Computed values

W2Nb2GeSi7 in Pm
functional: MACE-MPA-0 (machine-learned potential)
V/N: 14 Å3/atom

hexagonal NbVN2 in P-62m
functional: PET-OMAD-S (machine-learned potential)
bulk elastic modulus: 305 GPa

hexagonal CoNi4Pd5 in P-6m2
functional: EAM (force field)
remark: without LO-TO splitting
highest phonon wavenumber at q = 0 (without LO–TO splitting): 252 cm^-1

ordered GaSe0.5S0.5, sheet, in-plane εxx = εyy = +1%
functional: DFT-PBE
strain energy: 1.557 meV/atom
mean in-plane stress (σxx + σyy)/2 (negative in compression): 0.881 N/m

orthorhombic ZrNbTa2Si2 in Amm2, at a pressure of 6 GPa
functional: DFT-r2SCAN
unit cell dimension a: 4.551 Å
b: 3.572 Å
cell parameter along the c axis: 12.25 Å
D_calc: 10.05 g/cc
mean NN distance: 2.581 Å
mean distance between the niobium site and the 12 closest atoms: 2.919 Å

trigonal InGa5P3As3 in P3m1, at a pressure of 1.5 GPa
functional: DFT (LDA)
average electron effective mass: 0.03 m_0

tetragonal SnHgSe2 in P-4m2
functional: PET-OMAD-S (machine-learned potential)
V/N: 33 Å3/atom

tetragonal WZrS4 in I-4
functional: DFT-PBE
D_calc: 4.147 g/cc
mean NN distance: 2.294 Å
unit cell dimension a: 5.566 Å
cell parameter along the c axis: 10.43 Å
mean distance between the zirconium site and the 4 closest atoms: 2.456 Å

cubic CuZr in Pm-3m, uniaxially strained by -1% along [110]
functional: EAM (force field)
strain energy: 0.893 meV/atom
σ (uniaxial, tension positive): -1.714 GPa

tetragonal Mn6PtNiN2 in P4/mmm
functional: r²SCAN+rVV10
V/N: 10 Å3/atom

Be4I5Br3 in P1, -1.5% biaxial strain in the (001) plane
functional: PBE+D3(BJ)
strain energy: 0.912 meV/atom
mean in-plane stress (negative in compression): -0.284 GPa

cubic titanium orthosilicate (TiSiO4) in F-43m, ε_biax = +0.75% in the (001) plane
functional: LDA+U
calculated Eg^dir: 4.453 eV

half-Heusler ScNiSb in F-43m
functional: DFT-PBE
V/N: 19 Å3/atom

tetragonal ordered Ga0.8Al0.2Sb in I-4m2
functional: MACE-MPA-0+D3(BJ) (machine-learned potential)
remark: without LO-TO splitting
highest phonon wavenumber at q = 0 (without LO–TO splitting): 305 cm^-1

α-vanadium(V) oxide in Pmmn, ε_biax = -0.5% in the (100) plane
functional: DFT-PBE
V/N: 13 Å3/atom
measured: unstrained V2O5 (Pmmn): volume 12.91 Å³/atom (diffraction)

monoclinic Ru3NiSi4 in Pm, ε_biax = -2.4% in the (100) plane
functional: PET-OMat-S (machine-learned potential)
V/N: 13 Å3/atom

cinnabar HgTe in P3121
functional: optB88-vdW
V/N: 33 Å3/atom
measured: HgTe (F-43m): volume 33.70 Å³/atom (diffraction)

inverse spinel magnesium gallate in Imma, uniaxially strained by -2.4% along [010], zero transverse strain
functional: DFT-r2SCAN
calculated Eg^dir: 3.663 eV

rocksalt zirconium nitride, ε_biax = +1% in the (001) plane
functional: DFT-PBE
remark: without LO-TO splitting
highest phonon wavenumber at q = 0 (without LO–TO splitting): 484 cm^-1

hexagonal gadolinia
functional: PBEsol+U
largest local spin magnetic moment μ_spin: 6.994 Bohr magnetons

Ga5SbAs6 in Pmm2
functional: PET-OMAD-S (machine-learned potential)
V/N: 24 Å3/atom

rhombohedral YSc2Al2N5 in R3m, ε_biax = +1.5% in the (10-10) plane
functional: DFT-PBE
strain energy: 5.991 meV/atom
mean in-plane stress (negative in compression): 5.826 GPa

trigonal ReMoSe4 in P-3m1
functional: PBE+D3(BJ)
density of states within about 0.4 eV of the Fermi energy: 0.466 states/eV per atom

ilmenite-type MnGeO3 in R-3, at 20 GPa
functional: DFT-r2SCAN
V/N: 10 Å3/atom
measured: MnGeO3 (Pbca) at ambient pressure: volume 12.20 Å³/atom (diffraction)